{"formula": "Li14Zn12N13", "sg": "R3", "xc": "r2SCAN", "formation energy from the elements [eV per atom]": -0.39}
{"formula": "MnP-type RhGe", "xc": "r2SCAN", "incompressibility [GPa]": 169}
{"formula": "K2CuP", "sg": "Cmcm", "xc": "r²SCAN+rVV10", "density [g/cm³]": 2.82, "decomposition energy ΔEd (compound minus competing phases) [meV/atom]": -30, "cohesive energy per atom [eV per atom]": 2.81}
{"formula": "MoGeSi", "sg": "P4/nmm, tetragonal", "case": "H_i", "xc": "r2SCAN", "H–host binding energy for a single guest atom [eV]": -0.82, "volume occupied by a single inserted H atom [Å³]": 3.1, "M_tot(host cell + one H atom) − M_tot(host cell) [μ_B]": 0.00}
{"formula": "Li3Ga3SiTe4S4", "sg": "P-4, tetragonal", "xc": "r2SCAN", "density [g/cm³]": 3.90, "cohesive energy per atom [eV per atom]": 3.44}
{"formula": "Li2C2", "sg": "Immm, orthorhombic", "xc": "QSGW with the vertex", "bandgap Eg (QSGW + vertex) [eV]": 6.32, "vertex-corrected QSGW direct band gap [eV]": 6.45}
{"formula": "ZnNi12O6(OH)8F6", "sg": "C2/m", "xc": "r²SCAN+U", "remark": "the magnetic order is undecided", "total magnetic moment per atom [μ_B/atom]": 0.20}
{"formula": "Cr4AlB5", "sg": "Amm2, orthorhombic", "xc": "r2SCAN", "total magnetic moment per atom [μ_B/atom]": 0.00}
{"formula": "TcSi7Se8S7F", "sg": "P1, triclinic", "xc": "r²SCAN+rVV10", "total magnetic moment per atom [μ_B/atom]": 0.17}
{"formula": "Ag4HgGe2S7", "sg": "Cc, monoclinic", "xc": "r2SCAN", "optical dielectric constant calculated with r2SCAN": 7.23}
{"formula": "Hf2Pt2SnGe", "sg": "R3m, rhombohedral", "xc": "r²SCAN+rVV10", "density [g/cm³]": 12.92, "decomposition energy ΔEd (compound minus competing phases) [meV/atom]": 15, "cohesive energy per atom [eV per atom]": 6.58}
{"formula": "Cs3In4B4N4", "sg": "P-6m2, hexagonal", "xc": "r²SCAN+rVV10", "formation energy from the elements [eV per atom]": -0.81}
{"formula": "Cs2GeF6", "sg": "Fm-3m, cubic", "xc": "r²SCAN+rVV10", "stabilisation energy of the self-trapped hole relative to the delocalised hole [eV]": 1.66, "single-particle level of the hole polaron measured from the VBM [eV]": 4.24}
{"formula": "Bi3Sb2Cl15", "sg": "Cc, monoclinic", "xc": "HSE06", "calculated minimum vertical gap between the valence and conduction bands [eV]": 3.67, "calculated Eg (with SOC) [eV]": 3.11}
{"formula": "Ti4V2Ga2Ge4C3", "sg": "C2/c", "xc": "r2SCAN", "atomic volume [A^3/atom]": 13.9}
{"formula": "CdBe4Te5", "sg": "Imm2, orthorhombic", "case": "(152) surface plane", "xc": "r²SCAN+rVV10", "γ_surf [J/m²]": 0.49}
{"formula": "Y3O4F", "sg": "R-3m, rhombohedral", "xc": "a learned potential, on slabs that it relaxed and DFT didn't", "mean surface energy γ of the equilibrium morphology (slabs relaxed by ML force field, not by DFT) [J/m²]": 0.81, "area fraction of the dominant facet family in the Wulff shape (MLIP-relaxed slabs, no DFT relaxation) [%]": 52, "equilibrium crystal shape (ECS) flatness (slabs relaxed by ML potential, not DFT)": 2.11, "equilibrium crystal shape (ECS) elongation from MLFF-relaxed slabs without DFT relaxation": 1, "equilibrium morphology sphericity (slabs optimised by ML potential, not by DFT)": 0.77}
{"formula": "Bi6Mo2O15", "sg": "C2, monoclinic", "xc": "r²SCAN+D4", "density [g/cm³]": 7.85, "decomposition energy ΔEd (compound minus competing phases) [meV/atom]": 76, "observed": "Bi6Mo2O15 (P2/c): density 7.6 g/cm³ (single crystal)"}
{"formula": "Cu5InSi2Se8", "sg": "P1, triclinic", "case": "(110) surface plane", "xc": "r2SCAN", "γ_surf [J/m²]": 0.28}
{"formula": "Zn2PdO3", "sg": "P42/mmc, tetragonal", "case": "(116) surface plane", "xc": "r2SCAN", "ionization potential (IP) [eV]": 5.04}
{"formula": "H2SiCO", "sg": "I212121, orthorhombic", "xc": "r²SCAN+rVV10", "stabilisation energy of the self-trapped hole relative to the delocalised hole [eV]": 0.32, "single-particle level of the hole polaron measured from the VBM [eV]": 1.35}
{"formula": "PdCu3Sb", "sg": "P4/nmm, tetragonal", "xc": "r2SCAN", "atomic volume [A^3/atom]": 14.8}
{"formula": "LaNi9Ge2", "sg": "I41/amd", "xc": "r2SCAN", "shear modulus G [GPa]": 71, "elastic modulus [GPa]": 186}
{"formula": "MgInO(BO3) warwickite", "xc": "a hybrid's calculation of manganese's light (HSE06 ΔSCF on r²SCAN+U's structure, scaled to measurement)", "Mn²⁺ emission energy [eV]": 1.86}
{"formula": "CsPd6Te2", "sg": "P4/mmm", "xc": "r²SCAN+rVV10", "formation energy from the elements [eV per atom]": -0.35}
{"formula": "Sr2SnO4", "sg": "P42/ncm, tetragonal", "xc": "r2SCAN", "total magnetic moment per atom [μ_B/atom]": 0.00}
{"formula": "CoIr2", "sg": "P63/mmc, hexagonal", "xc": "r2SCAN", "density [g/cm³]": 18.39, "decomposition energy ΔEd (compound minus competing phases) [meV/atom]": 27, "cohesive energy per atom [eV per atom]": 6.30, "DOS at EF [per eV per atom]": 0.86}
{"formula": "SrTh2(CN2)2N2", "sg": "R-3m, rhombohedral", "case": "(11-20) surface plane", "xc": "G0W0@r²SCAN, with the vacuum from r²SCAN", "G0W0 ionization potential [eV]": 3.81, "G0W0 electron affinity [eV]": 0.75}
{"formula": "(NH4)2ThW6(S2)6S2Cl14", "sg": "R-3", "xc": "HSE06+D3", "total magnetic moment per atom [μ_B/atom]": 0.00}
{"formula": "LuMo(PO4)3", "sg": "R3c, rhombohedral", "xc": "r2SCAN", "shear modulus G [GPa]": 23, "elastic modulus [GPa]": 65}
{"formula": "K2CdO2", "sg": "C2/c, monoclinic", "xc": "r2SCAN", "incompressibility [GPa]": 47}
{"formula": "Sr5Pt2CuAgSb4Cl2", "sg": "P2/m", "xc": "r²SCAN+rVV10", "density [g/cm³]": 6.36, "decomposition energy ΔEd (compound minus competing phases) [meV/atom]": 36, "cohesive energy per atom [eV per atom]": 4.19, "DOS at EF [per eV per atom]": 0.15}